Calculated properties

Formula, Symmetry, System, Functional, Volume per atom [Å^3/atom], experiment
B2 TiRu, Pm-3m, external pressure of 6 GPa, PBEsol, 13.8, TiRu (Pm-3m) at ambient pressure: volume 14.42 Å³/atom (diffraction)
ZnSe, Fm-3m, -, LDA, 17.6, ZnSe (F-43m): volume 22.55 Å³/atom (diffraction)
rock-salt BaTe, Fm-3m, -, PBEsol, 41.8, volume 42.62 Å³/atom (diffraction)
tetragonal SrGe4, I4/mmm, -, MACE-MPA-0 (machine-learned potential), 23.3, -
cubic Li3Au, Fm-3m, -3% uniaxial deformation along [001], SCAN, 14.8, unstrained Li3Au (Fm-3m): volume 15.64 Å³/atom (diffraction)
rhombohedral AlRh, R-3m, -, LDA, 12.8, -
rock-salt YS, Fm-3m, -1% uniaxial deformation along [110], PBE, 21.1, unstrained YS (Fm-3m): volume 20.65 Å³/atom (diffraction)
TaZrC2, P-4m2, -, PET-OMAD-S (machine-learned potential), 14.9, -
vacancy-ordered double perovskite Rb2SnCl6, -, external pressure of 1 GPa, r²SCAN, 27.5, Rb2SnCl6 (Fm-3m) at ambient pressure: volume 28.94 Å³/atom (diffraction)
zinc-blende AlP, -, ε_biax = +1% in the (001) plane, rSCAN, 20.7, -
zinc-blende ZnS, -, external pressure of 10 GPa, LDA, 16.9, ZnS (F-43m) at ambient pressure: volume 19.78 Å³/atom (diffraction)
B1 NaF, -, -, PET-MAD-S 1.6+D3(BJ) (machine-learned potential), 11.9, "volume 12.44 Å³/atom (303 K, diffraction)"